First-principles data

## VWSe4 (Cmmm, no. 65)
DFT-PBEsol results
mean density of states in a window of roughly ±0.2 eV centred on EF: 0.787 states/eV per atom
DOS spin polarization near EF: 10.34 %
maximum atom-resolved spin moment: 0.348 Bohr magnetons

## alpha-quartz GeO2 (P3221)
rigid-ion Morse (force field) results
volume per atom: 16.6 Å³/atom
experiment: volume = 13.53 Å³/atom (diffraction)

## Pb2SnTiO6 (R3m, no. 160)
DFT-PBE results
directionally averaged hole effective mass (harmonic mean): 0.693 m₀

## Ta5HfC3Si3 (Cm, no. 8), -2% biaxial strain in the (001) plane
DFT-PBEsol results
lattice constant a: 19.40 angstrom
b-axis length: 3.070 angstrom
unit-cell parameter c: 5.631 angstrom
density ρ: 12.22 g/cm³
mean distance to the closest neighbouring atom: 2.249 angstrom
shortest Si–neighbor distance in the first coordination shell: 2.391 angstrom